Simulation summary

formula, symmetry, case, theory, remark, result, measured
CaFeSi2O6, #15, -, PBEsol, -, magnetic moment 0.40 μ_B/atom, -
Mn4Bi3As, P-6m2, -, MACE-MPA-0 (machine-learned potential), -, E_form 0.10 eV/atom, -
simple cubic Bi, Pm-3m, -, SevenNet-0 (machine-learned potential), -, bulk modulus 43 GPa, "Bi (I, R-3m): bulk modulus 31.5 GPa"
W2Mo2Se3Te5, #6, -0.75% (001) biaxial strain, r²SCAN+D3(BJ), -, electronic DOS in a window of about ±0.4 eV centered on the Fermi energy 0.241 states/eV per atom; E_strain 1.422 meV/atom; mean in-plane stress σ∥ (positive = tensile) -1.320 GPa, -
InTe, -, "free-standing 2D crystal, isotropic in-plane strain of -2%", LDA, -, IP 5.53 eV, -
AlB2-type LuB2, -, -0.5% (0001) biaxial strain, r2SCAN, -, out-of-plane strain ε⊥ for the (0001) orientation 0.189 %, -
AlBN2, #25, under 1.5 GPa pressure, rev-vdW-DF2, -, mean atomic volume 11.2 Å3/atom, -
ordered Mg0.6Zn0.4O, #139, -, r2SCAN, -, direction-averaged hole mass mh (harmonic mean) 0.859 m₀, -
WMoO6, P4/n, "+2% uniaxial strain along [100], other dimensions held", PET-OMat-S (machine-learned potential), -, E_strain 2.363 meV/atom; axial stress under uniaxial loading (tensile positive) 2.312 GPa, -
MgHf2O5, #63, +0.5% (010) biaxial strain, PBEsol, -, longest Hf bond length in the first coordination shell 2.222 Å; out-of-plane strain ε⊥ for the (010) orientation -0.401 %, -
ZrNiGe2, Immm, -, PET-OMat-S (machine-learned potential), -, lowest q = 0 optical phonon frequency ν_opt (minus sign if imaginary) -57.02 cm⁻¹, -
Al2CTe, #160, -, PBE, -, mean atomic volume 19.6 Å3/atom, -
Sr2ZrHfO6, #25, -, PBE, -, computed smallest direct gap 3.901 eV, -
MnNi, #166, -, optB86b-vdW, doubtful, electronic DOS in a window of about ±0.2 eV centered on the Fermi energy 1.680 states/eV per atom; average electron speed at the Fermi level 2.764 10⁵ m/s, -
GdRu2Si2, #139, -, r²SCAN+rVV10, -, electronic DOS in a window of about ±0.2 eV centered on the Fermi energy 0.473 states/eV per atom; spin polarisation in the vicinity of the Fermi level -10.07 %; largest atomic spin magnetic moment 6.833 μB, "ordered moment 6.98 μB (for Gd, at 5 K, by neutron diffraction, on a powder)"
ordered Cd0.5Zn0.5Se, #156, -, PBEsol, -, mean atomic volume 25.2 Å3/atom, -
Sr2CoReO6, I4/m, -, r2SCAN, -, largest atomic spin magnetic moment 2.520 μB, -
MgCdZn2O4, #160, -, PBE+D3, doubtful: it includes the strain energy of another functional's geometry, E_form -1.75 eV/atom, -
RbAgO, #139, -1.5% (001) biaxial strain, PBE, doubtful, direction-averaged hole mass mh (harmonic mean) 3.500 m₀, -
L10 PtZn, -, -, PBE, -, mean atomic volume 14.6 Å3/atom, volume 14.40 Å³/atom (diffraction)
ordered LaCl1.5Br1.5, #6, -, HSE06, -, computed smallest direct gap 5.041 eV, -
TaW2Mo3, #6, under uniaxial strain of -1.5% in the [100] direction, PBE, -, computed energy gap 0.00 eV, -
cubic Y2O3, Ia-3, -, PBEsol, -, computed energy gap 4.11 eV, band gap 5.6 eV (approximate value)
ordered Mg0.5Zn0.5O, #156, +3% (11-20) biaxial strain, MACE-MPA-0 (machine-learned potential), -, E_strain 12.40 meV/atom; mean in-plane stress σ∥ (positive = tensile) 5.414 GPa, -